GAM predicts that CrNi₈ (space group I4/mmm) has a net moment of 0.8 μB per atom. In experiments on CrNi8 (alloy, Fm-3m), the saturation moment per atom is 0.0415 μB (5 K, SQUID magnetometry). WC gives Ni₂O₆Y (space group P-31m) a net moment of 0.1 μB per atom. PBEsol predicts that CuMn₇O₈ (space group P4/mmm) (remark: not the ground state) has a net moment of 2.0 μB per atom. WC predicts that FeS₄Ti₂ (space group Fd-3m) (6 GPa) has a net moment of 0.0 μB per atom.